Simulation summary

Crystal  Symmetry  Case  Theory  Remark  Result  observed
NaPt3Al  P6/mmm  -  SevenNet-0 (machine-learned potential)  -  volume per atom 17.5 Å^3/atom  -
LuNbO2Se2  P-4m2  at 4 GPa  PBE  doubtful  N(E) within ~0.2 eV of E_F 0.257 states/eV per atom  -
tetragonal lead titanate  -  -0.75% uniaxial strain along [001]  PBE  -  lowest Γ-point phonon frequency excluding acoustic modes (imaginary reported as negative) 95.42 cm^-1; ε_∞ (isotropic average) 6.188; n_∞ (orientational average) 2.488  unstrained PbTiO3 (P4mm): electronic permittivity 6.25, refractive index 2.6977 (at 589 nm)
magnetite (Fe3O4)  Fd-3m  +1.6% biaxial strain in the (001) plane  PBEsol  doubtful: the average over energy may be far from the value at the Fermi level itself, and can even change the other way  DOS spin polarization near E_F -74.39 %  -
HfPd3  R-3m  -  LDA  -  N(E) within ~0.4 eV of E_F 0.211 states/eV per atom  -
Ga2Al2N3As  Cm  +0.75% uniaxial strain along [001]  PBE  -  volume per atom 13.9 Å^3/atom  -
HfZrSe4  I-4m2  -  HSEsol  doubtful: the step to a band edge, which was taken from another method's bands, may not hold here  calculated energy band gap 0.42 eV  -
wurtzite indium phosphide  -  +1% uniaxial strain along [0001]  Vashishta (force field)  -  volume per atom 25.9 Å^3/atom  unstrained InP (F-43m): volume 25.27 Å³/atom (diffraction)